Calculated properties

Ca2PtCuAl4 (space group Amm2, No. 38) by SevenNet-l3i5 (machine-learned potential) -> polycrystalline shear modulus in the Voigt-Reuss-Hill approximation 23.00 GPa, aggregate Young's modulus Y (VRH) 60.95 GPa, isotropic Poisson ratio (VRH) 0.325, polycrystalline longitudinal sound velocity 4.321 km/s, polycrystalline transverse sound velocity 2.201 km/s, θD from the mean sound velocity 272.7 K
ScAu3O6 (space group P-1, No. 2) by r²SCAN -> polycrystalline shear modulus in the Voigt-Reuss-Hill approximation 39.99 GPa, aggregate Young's modulus Y (VRH) 107.7 GPa, isotropic Poisson ratio (VRH) 0.347, polycrystalline longitudinal sound velocity 4.358 km/s, polycrystalline transverse sound velocity 2.112 km/s
TiNbPd4 (space group C2/m, No. 12) by MACE-MPA-0 (machine-learned potential) -> polycrystalline shear modulus in the Voigt-Reuss-Hill approximation 54.82 GPa, aggregate Young's modulus Y (VRH) 148.3 GPa, isotropic Poisson ratio (VRH) 0.352, polycrystalline longitudinal sound velocity 4.915 km/s, polycrystalline transverse sound velocity 2.348 km/s, θD from the mean sound velocity 313.5 K
Ca4Cu3Zn (space group Pmm2) by SevenNet-0 (machine-learned potential) -> polycrystalline shear modulus in the Voigt-Reuss-Hill approximation 12.38 GPa, aggregate Young's modulus Y (VRH) 32.95 GPa, isotropic Poisson ratio (VRH) 0.331, polycrystalline longitudinal sound velocity 3.729 km/s, polycrystalline transverse sound velocity 1.873 km/s, θD from the mean sound velocity 215.3 K
beta-Co by MEAM (force field) -> polycrystalline shear modulus in the Voigt-Reuss-Hill approximation 88.49 GPa, aggregate Young's modulus Y (VRH) 230.6 GPa, elastic constant C11 279.9 GPa, elastic constant C12 152.3 GPa, elastic constant C44 110.2 GPa, isotropic Poisson ratio (VRH) 0.303; vs measured: Young's modulus 199.7 GPa (β (fcc), 298 K), C11 225 GPa (298 K), C12 160 GPa (298 K), C44 92 GPa (298 K), Poisson's ratio 0.337 (β (fcc), 298 K); Co (P63/mmc): shear modulus 74.82 GPa (polycrystal, 298 K)
C6F4BrNO (space group P21, No. 4) by r2SCAN+D3(BJ) -> polycrystalline shear modulus in the Voigt-Reuss-Hill approximation 3.50 GPa, aggregate Young's modulus Y (VRH) 9.30 GPa, isotropic Poisson ratio (VRH) 0.328
SnO2 (space group I-42d, No. 122) by BEEF-vdW -> polycrystalline shear modulus in the Voigt-Reuss-Hill approximation 5.47 GPa, aggregate Young's modulus Y (VRH) 14.60 GPa, elastic constant C11 31.66 GPa, elastic constant C12 3.56 GPa, elastic constant C13 12.70 GPa; vs measured: SnO2 (P42/mnm): shear modulus 101.7 GPa, Young's modulus 263 GPa (298 K)
CN (space group Pnnm, No. 58) by WC -> polycrystalline shear modulus in the Voigt-Reuss-Hill approximation 326.4 GPa, aggregate Young's modulus Y (VRH) 745.3 GPa, isotropic Poisson ratio (VRH) 0.142, polycrystalline longitudinal sound velocity 15.05 km/s, polycrystalline transverse sound velocity 9.726 km/s
Ca2CrTaO6 (space group C2/m, No. 12) by MACE-MPA-0+D3(BJ) (machine-learned potential) -> polycrystalline shear modulus in the Voigt-Reuss-Hill approximation 86.01 GPa, aggregate Young's modulus Y (VRH) 221.9 GPa, isotropic Poisson ratio (VRH) 0.290, polycrystalline longitudinal sound velocity 7.116 km/s, polycrystalline transverse sound velocity 3.869 km/s, θD from the mean sound velocity 564.1 K
Na2Ge2Se5 (space group P21/c) by GGA-PBEsol -> polycrystalline shear modulus in the Voigt-Reuss-Hill approximation 6.12 GPa, aggregate Young's modulus Y (VRH) 15.92 GPa, isotropic Poisson ratio (VRH) 0.301, polycrystalline longitudinal sound velocity 2.364 km/s, polycrystalline transverse sound velocity 1.261 km/s
MoCo2Al3 (space group P4/mmm) by SevenNet-0 (machine-learned potential) (remark: doubtful: it relaxed to a cell whose proportions differ from the given one's by over 8%) -> polycrystalline shear modulus in the Voigt-Reuss-Hill approximation 53.14 GPa, aggregate Young's modulus Y (VRH) 146.1 GPa, elastic constant C11 227.7 GPa, elastic constant C12 177.3 GPa, elastic constant C13 173.6 GPa, elastic constant C33 243.4 GPa
MnNiP (space group P4/nmm) by MACE-MPA-0 (machine-learned potential) -> polycrystalline shear modulus in the Voigt-Reuss-Hill approximation 70.13 GPa, aggregate Young's modulus Y (VRH) 179.1 GPa, elastic constant C11 185.6 GPa, elastic constant C12 94.58 GPa, elastic constant C13 92.07 GPa, elastic constant C33 303.2 GPa
FeCo5Al2 (space group I4/mmm, No. 139) by MACE-MPA-0 (machine-learned potential) -> polycrystalline shear modulus in the Voigt-Reuss-Hill approximation 93.36 GPa, aggregate Young's modulus Y (VRH) 240.5 GPa, elastic constant C11 352.4 GPa, elastic constant C12 61.59 GPa, elastic constant C13 155.9 GPa, elastic constant C33 249.6 GPa
ScWF6 (space group Fm-3m) by PET-MAD-S 1.6 (machine-learned potential) -> polycrystalline shear modulus in the Voigt-Reuss-Hill approximation 37.06 GPa, aggregate Young's modulus Y (VRH) 99.81 GPa, elastic constant C11 288.7 GPa, elastic constant C12 18.35 GPa, elastic constant C44 9.14 GPa, isotropic Poisson ratio (VRH) 0.347
Pb3P4 (space group P-43m, No. 215) by r²SCAN -> polycrystalline shear modulus in the Voigt-Reuss-Hill approximation 20.59 GPa, aggregate Young's modulus Y (VRH) 51.68 GPa, elastic constant C11 54.18 GPa, elastic constant C12 25.62 GPa, elastic constant C44 26.32 GPa
MgGaAlS3Se (space group Cm, No. 8) by MACE-MPA-0 (machine-learned potential) -> polycrystalline shear modulus in the Voigt-Reuss-Hill approximation 21.08 GPa, aggregate Young's modulus Y (VRH) 53.70 GPa, ω_max(Γ) of the simulation cell 458.8 cm-1, total energy with respect to the P1-ordered phase 13.80 meV/atom, isotropic Poisson ratio (VRH) 0.274, polycrystalline longitudinal sound velocity 4.764 km/s
Mn5Fe (space group Cm, No. 8) by MEAM (force field) -> polycrystalline shear modulus in the Voigt-Reuss-Hill approximation 36.30 GPa, aggregate Young's modulus Y (VRH) 100.3 GPa, isotropic Poisson ratio (VRH) 0.382, polycrystalline longitudinal sound velocity 5.056 km/s, polycrystalline transverse sound velocity 2.211 km/s, θD from the mean sound velocity 321.9 K
μ-Ta6Ni7 by EAM (force field) -> polycrystalline shear modulus in the Voigt-Reuss-Hill approximation 51.98 GPa, aggregate Young's modulus Y (VRH) 140.9 GPa, elastic constant C11 249.7 GPa, elastic constant C12 131.9 GPa, elastic constant C13 104.5 GPa, elastic constant C33 284.0 GPa
Li3N (space group Pm-3m, No. 221) by GGA-PBEsol -> polycrystalline shear modulus in the Voigt-Reuss-Hill approximation 24.81 GPa, aggregate Young's modulus Y (VRH) 62.13 GPa, elastic constant C11 113.4 GPa, elastic constant C12 5.97 GPa, elastic constant C44 13.92 GPa
PtAl5 (space group P-3m1, No. 164) by MACE-MPA-0 (machine-learned potential) -> polycrystalline shear modulus in the Voigt-Reuss-Hill approximation 27.18 GPa, aggregate Young's modulus Y (VRH) 74.22 GPa, elastic constant C11 119.3 GPa, elastic constant C12 75.53 GPa, elastic constant C13 75.17 GPa, elastic constant C33 139.5 GPa
AuCuFe2O4 (space group P-6m2, No. 187) by SevenNet-l3i5 (machine-learned potential) -> polycrystalline shear modulus in the Voigt-Reuss-Hill approximation 38.88 GPa, aggregate Young's modulus Y (VRH) 106.7 GPa, elastic constant C11 172.6 GPa, elastic constant C12 94.88 GPa, elastic constant C13 100.5 GPa, elastic constant C33 382.1 GPa
ScTiFe2C (space group P4/mmm, No. 123) by GGA-PBEsol -> polycrystalline shear modulus in the Voigt-Reuss-Hill approximation 56.23 GPa, aggregate Young's modulus Y (VRH) 154.1 GPa, elastic constant C11 305.6 GPa, elastic constant C12 151.4 GPa, elastic constant C13 120.4 GPa, elastic constant C33 383.0 GPa
Pd4CoNi4 (space group I4/mmm, No. 139) by SevenNet-0 (machine-learned potential) -> polycrystalline shear modulus in the Voigt-Reuss-Hill approximation 58.83 GPa, aggregate Young's modulus Y (VRH) 159.7 GPa, elastic constant C11 286.6 GPa, elastic constant C12 112.6 GPa, elastic constant C13 166.4 GPa, elastic constant C33 214.7 GPa
SnGeSi3 (space group C2/m, No. 12) by GFN1-xTB (tight binding) -> polycrystalline shear modulus in the Voigt-Reuss-Hill approximation 33.99 GPa, aggregate Young's modulus Y (VRH) 88.81 GPa, isotropic Poisson ratio (VRH) 0.307, theoretical Vickers hardness (Hv, empirical model) 5.132 GPa, polycrystalline longitudinal sound velocity 5.674 km/s, polycrystalline transverse sound velocity 2.997 km/s
Ag2AuCu5 (space group Imma, No. 74) by MACE-MPA-0 (machine-learned potential) -> polycrystalline shear modulus in the Voigt-Reuss-Hill approximation 37.75 GPa, aggregate Young's modulus Y (VRH) 102.3 GPa, ω_max(Γ) of the simulation cell 197.2 cm-1, total energy with respect to the Cmmm-ordered phase -7.308 meV/atom, isotropic Poisson ratio (VRH) 0.355, polycrystalline longitudinal sound velocity 3.984 km/s
LaCoSiP (space group P4/nmm, No. 129), fixed LaIrSiP cell by PET-OMat-S (machine-learned potential) -> polycrystalline shear modulus in the Voigt-Reuss-Hill approximation 41.29 GPa, aggregate Young's modulus Y (VRH) 103.1 GPa, elastic constant C11 128.0 GPa, elastic constant C12 43.63 GPa, elastic constant C13 44.03 GPa, elastic constant C33 99.16 GPa
SrLi2Pd (space group Cmcm, No. 63) by MACE-MPA-0 (machine-learned potential) -> polycrystalline shear modulus in the Voigt-Reuss-Hill approximation 14.67 GPa, aggregate Young's modulus Y (VRH) 37.05 GPa, isotropic Poisson ratio (VRH) 0.262, polycrystalline longitudinal sound velocity 3.571 km/s, polycrystalline transverse sound velocity 2.027 km/s, θD from the mean sound velocity 232.1 K
In4Al2NAs5 (space group P3m1, No. 156) by GGA-PBEsol -> polycrystalline shear modulus in the Voigt-Reuss-Hill approximation 27.39 GPa, aggregate Young's modulus Y (VRH) 72.14 GPa, elastic constant C11 100.4 GPa, elastic constant C12 47.88 GPa, elastic constant C13 40.86 GPa, elastic constant C33 132.8 GPa
Rh3Cu7 (space group Cm) by PET-OMat-S (machine-learned potential) -> polycrystalline shear modulus in the Voigt-Reuss-Hill approximation 58.64 GPa, aggregate Young's modulus Y (VRH) 157.3 GPa, isotropic Poisson ratio (VRH) 0.342, polycrystalline longitudinal sound velocity 4.965 km/s, polycrystalline transverse sound velocity 2.434 km/s, θD from the mean sound velocity 349.4 K
Sc4SeS4 (space group C2/m) by PET-MAD-S 1.6 (machine-learned potential) -> polycrystalline shear modulus in the Voigt-Reuss-Hill approximation 47.69 GPa, aggregate Young's modulus Y (VRH) 115.9 GPa, isotropic Poisson ratio (VRH) 0.215, polycrystalline longitudinal sound velocity 6.130 km/s, polycrystalline transverse sound velocity 3.694 km/s, θD from the mean sound velocity 444.8 K
MnIrCoGe (space group F-43m, No. 216) by PET-OMat-S (machine-learned potential) -> polycrystalline shear modulus in the Voigt-Reuss-Hill approximation 68.11 GPa, aggregate Young's modulus Y (VRH) 182.2 GPa, elastic constant C11 243.2 GPa, elastic constant C12 158.1 GPa, elastic constant C44 93.38 GPa, isotropic Poisson ratio (VRH) 0.337
Si4NbC3N2 (space group R-3m, No. 166) by SevenNet-0 (machine-learned potential) -> polycrystalline shear modulus in the Voigt-Reuss-Hill approximation 56.39 GPa, aggregate Young's modulus Y (VRH) 159.9 GPa, elastic constant C11 520.8 GPa, elastic constant C12 274.4 GPa, elastic constant C13 174.4 GPa, elastic constant C33 623.2 GPa